First-principles data

When LuSnSbO6 (space group Pna21) is calculated with HSE06, the theoretical band gap is 4.14 eV.
When TlAlF6 (space group R-3) is calculated with HSE06, the theoretical band gap is 5.38 eV.
We ran r2SCAN+rVV10 on Lu<sub>2</sub>Ir<sub>2</sub>Bi (space group I4/mmm, No. 139) and found that its theoretical band gap is 0.00 eV.
We ran HSE06+D3 on Nb<sub>6</sub>Mo<sub>3</sub>O<sub>18</sub>(SeO<sub>3</sub>)<sub>4</sub>(SeO<sub>4</sub>)<sub>2</sub> (space group C2, No. 5) and found that its theoretical band gap is 3.94 eV.
We ran HSE06 on Na2MgBeH6 (space group Fm-3m) and found that its theoretical band gap is 2.79 eV.
When Li<sub>4</sub>OsH<sub>6</sub> (space group R-3c, No. 167) is calculated with HSE06, the theoretical band gap is 4.01 eV.
We ran HSE06 on spinel Er<sub>2</sub>CdS<sub>4</sub> (remark: 4f levels left out) and found that its theoretical band gap is 2.01 eV. In experiments on it, the optical gap is 1.8 eV (spinel, approximate, optical absorption).
When KSrP (space group Pnma, No. 62) is calculated with HSE06, the theoretical band gap is 2.28 eV.
We ran r2SCAN+D4 on MoBS<sub>3</sub> (space group P-3m1, No. 164) and found that its theoretical band gap is 1.28 eV.
When cadmium chloride (space group C2/m, No. 12) is calculated with HSE06, the theoretical band gap is 4.53 eV. Experimentally, CdCl2 (R-3m) has a band gap of 6.4 eV (single crystal, near-normal-incidence reflectance).
When TlPb2Cl2F5 (space group R3m) is calculated with r2SCAN+rVV10, the theoretical band gap is 1.01 eV.
When uranium trioxide (space group Pm-3m, No. 221) is calculated with HSE06, the theoretical band gap is 3.25 eV. As measured, it has a band gap of 2.17 eV (experimental value quoted from Idriss).
When K<sub>2</sub>Na<sub>5</sub>O<sub>2</sub>Br<sub>2</sub>Cl (space group I4/mmm, No. 139) is calculated with r2SCAN, the theoretical band gap is 2.55 eV.
We ran GW (G0W0 from r2SCAN) on PbMg(BO<sub>3</sub>)<sub>2</sub> (space group R-3, No. 148) (start: r²SCAN) and found that its theoretical band gap is 4.35 eV.
When GdCo<sub>4</sub>P<sub>4</sub> (space group P4/mmm, No. 123) is calculated with r2SCAN, the theoretical band gap is 0.00 eV.
We ran HSE06 on YAgS2 (space group Pnma) and found that its theoretical band gap is 3.18 eV.
When Sr<sub>3</sub>AsN (space group Pm-3m, No. 221) is calculated with r2SCAN+rVV10, the theoretical band gap is 0.73 eV.
When zinc-blende CdTe (space group F-43m) is calculated with HSE06, the theoretical band gap is 1.57 eV. As measured, it has a band gap of 1.4 eV (zincblende).
We ran HSE06 on magnesium hexafluorotitanate (space group R-3, No. 148) and found that its theoretical band gap is 7.05 eV.
When potassium tin tribromide (space group R-3, No. 148) is calculated with DD-RSH-CAM with spin-orbit coupling, the theoretical band gap is 4.98 eV.
We ran HSE06 on TlTaO3 (space group Fd-3m) and found that its theoretical band gap is 0.99 eV.
We ran r2SCAN on NdPtSn (space group Pnma, No. 62) (remark: 4f levels left out) and found that its theoretical band gap is 0.00 eV.
We ran r2SCAN on ordered ZrIn<sub>0.5</sub>Ga<sub>2.5</sub> (space group I4/mmm, No. 139) and found that its theoretical band gap is 0.00 eV.
We ran HSE06 on Hg2GeS4 (space group I-4) and found that its theoretical band gap is 2.01 eV.
When θ-CuAl2 (space group I4/mcm) is calculated with PBE, the theoretical band gap is 0.00 eV. As measured, it has a band gap of 0 eV (Al2Cu type, a metal, no gap).
We ran HSE06+D3 on ordered Tl<sub>3</sub>SbTe<sub>0.75</sub>S<sub>2.25</sub> (space group R3, No. 146) and found that its theoretical band gap is 0.76 eV.
We ran r2SCAN+rVV10 on lanthanum oxyhydroxide (space group Pnma, No. 62) and found that its theoretical band gap is 4.22 eV.
When C14 Laves phase BaMg<sub>2</sub> is calculated with r2SCAN, the theoretical band gap is 0.00 eV.
When LaTeF (space group P6<sub>3</sub>/mmc, No. 194) is calculated with HSE06, the theoretical band gap is 1.65 eV.
We ran r2SCAN on CaMgF<sub>4</sub> (space group I4<sub>1</sub>/a, No. 88) and found that its theoretical band gap is 7.95 eV.
When Na2ZrO3 (space group C2/m) is calculated with HSE06, the theoretical band gap is 6.10 eV.
We ran HSE06 on Tl<sub>3</sub>SbO<sub>3</sub> (space group P2<sub>1</sub>3, No. 198) and found that its theoretical band gap is 2.36 eV.